DFT results

Compound	Symmetry	Case	Functional	Remark	Result	measured
orthorhombic Mg₂ZnO₃	Immm	-	QSGW with the vertex	-	band gap by QSGW with the vertex 6.50 eV; least direct gap by QSGW with the vertex 7.14 eV	-
LuSc(BO3)2	R-3	-	HSE	-	calculated least direct gap 6.59 eV; density 5.25 g/cm³; energy above competing phases 7 meV/atom	-
triclinic Co₈RuGe₈Te₇	P1	-	r2SCANh	-	volume 17.4 Å³ per atom	-
monoclinic Ag₂Al₂Te₃S	C2	-	HSE06 with spin-orbit coupling where it matters, at 300 K	-	density-of-states mass of the holes in HSE06 0.56 mₑ	-
triclinic HgZn₁₅Ga₈O₁₆N₈	P1	-	B3LYP	-	formation energy -1.20 eV per atom	-
monoclinic Sr₂ZnMoO₆	P2₁/c	(102̄)-oriented surface	r²SCAN	-	surface energy 1.03 J/m²	-
triclinic NaAg₇Ga₈O₁₆	P1	-	r2SCANh	-	calculated band gap with spin-orbit coupling 1.65 eV; density 6.12 g/cm³; energy above competing phases 63 meV/atom	-
Zr6Co16Ge7	Fm-3m	(110) surface	r²SCAN	-	surface energy 2.08 J/m²	-
Ba2CaO3	P-3m1	-	r²SCAN	-	depth of the self-trapped hole's level 1.33 eV; hole self-trapping energy 0.498 eV	-
orthorhombic Sc₆Pt₅	Immm	(001)-oriented surface	r2SCAN+rVV10	-	work function 3.17 eV	-
monoclinic MgV₃O₉	C2/c	-	r²SCAN	-	formation energy -2.39 eV per atom	-
hexagonal ordered W₀.₂₅Mo₀.₇₅Se₂	P6̄m2	-	HSE	-	calculated least direct gap 1.72 eV; calculated band gap with spin-orbit coupling 1.19 eV	-
alpha-phosphorus sesquisulfide	Pnma	-	r2SCAN+rVV10	-	shear modulus 6 GPa; Young's modulus 15 GPa	-
tetragonal Ba₂CuO₄	I4/mmm	-	r²SCAN	-	density 6.44 g/cm³; energy above competing phases 64 meV/atom; cohesive energy 4.69 eV/atom; states at Fermi level 0.34 per eV per atom	-
Th2S3-type titanium(III) oxide	-	-	r²SCAN	-	formation energy -3.16 eV per atom	Ti2O3 (R-3c): formation enthalpy -1521 kJ/mol (298 K, Kubaschewski thermochemical tables)
cubic Mg₆Bi₂PN	Fm3̄m	-	r²SCAN	-	bulk modulus 65 GPa	-
Zr3Zn3O	Fd-3m	-	GGA-PBEsol	-	shear modulus 75 GPa; Young's modulus 191 GPa	-
rhombohedral Ni₅Cu₃	R3̄m	-	r²SCAN	-	magnetic moment 0.34 μB per atom	-
Mg2Pb	Pnma	(210) surface	BEEF-vdW, on RPBE's structures	-	adsorption energy of H by BEEF-vdW -0.35 eV; adsorption energy of CO by BEEF-vdW -0.35 eV; adsorption energy of H less that of CO by BEEF-vdW 0.00 eV	-
Co3Pt	Pm-3m	(110) surface	r²SCAN	-	surface energy 2.39 J/m²	-
hexagonal perovskite Ba₃MgIr₂O₉	-	(112̄2)-oriented surface	r²SCAN	-	surface energy 1.04 J/m²	-
Hf2CoCuSn2	P3m1	(01-13) surface, no spin	r²SCAN	-	surface energy 1.76 J/m²	-
rhombohedral MgTiN₂	R3̄m	-	G0W0 with the Wannier-Mott model (from r2SCAN)	with the binding by the Wannier-Mott model	energy of the lowest direct exciton by G0W0 and the Bethe-Salpeter equation 2.52 eV	-
tetragonal Cu₂SBr	I4̄2d	-	HSE06+D3	-	magnetic moment 0.25 μB per atom	-